Crystal & Space group & measured & Theory & Bulk modulus [GPa] \\
\hline
Ba2YInTe5 & Cmc21 & - & r2SCAN+rVV10 & 33 \\
In2GaSn & P4/mmm & - & r2SCAN+rVV10 & 50 \\
Cd2MnS3 & Cm & - & r²SCAN & 60 \\
delafossite CuFeO2 & R-3m & bulk modulus = 156 GPa (delafossite, powder, 3rd-order Birch-Murnaghan fit, high-pressure XRD) & r2SCAN+U & 159 \\
PbLu2Te4 & P2/m & - & r2SCAN+rVV10 & 39 \\
Ca6SiO8 & Fm-3m & - & r²SCAN & 121 \\
elpasolite Cs2NaBiCl6 & - & - & r²SCAN & 21 \\
Mg2Ni3O8 & R-3m & - & r2SCAN+U & 115 \\
eta-W4Ni2C & - & - & r²SCAN & 329 \\
YNi4P2 & P42/mnm & - & r²SCAN & 182 \\
TmRh3C & Pm-3m & - & r²SCAN & 222 \\
pseudowollastonite-type BaGeO3 & C2/c & - & r²SCAN & 63 \\
Ti3Zn2Ga & Cmmm & - & PBEsol & 126 \\
Nb2Cr2C3 & C2/m & - & PBEsol & 256 \\
ordered W0.75Mo0.25S2 & P-6m2 & - & r2SCAN+rVV10 & 60 \\
ZrCu7Al5 & Imm2 & - & r²SCAN & 141 \\
MnFeGaO4 & Imma & - & r2SCAN+U & 185 \\
AgBiTe2 & R-3m & - & r2SCAN+rVV10 & 56 \\
Ti4WC5 & I4/m & - & r²SCAN & 292 \\
rock-salt RbBr & Fm-3m & bulk modulus = 13.8 GPa & r²SCAN & 14 \\
Sr3SbBO3 & P63/mmc & - & r²SCAN & 57 \\
CaAl2O4 & P21 & - & r²SCAN & 86 \\
wurtzite-stannite Cu2HgSiS4 & - & - & r²SCAN & 79 \\
Ba2TiO4 & P21/c & - & r²SCAN & 70 \\
Li4Pd3Cu2 & P-1 & - & r²SCAN & 84 \\
ordered Hf0.25Ti0.75N & Pm-3m & - & r²SCAN & 287 \\
InSb2Te & P4/mmm & - & LDA & 60 \\
Hf4Ni3Rh & Pmm2 & - & r²SCAN & 165 \\
chalcopyrite AgAlSe2 & I-42d & - & r2SCAN+rVV10 & 62 \\
BaAu2SiSe4 & C2221 & - & r2SCAN+rVV10 & 36 \\
K2PtAs & Cmcm & - & r²SCAN & 30 \\
Dy4Ni2Hg5 & P2/m & - & r2SCAN+rVV10 & 78 \\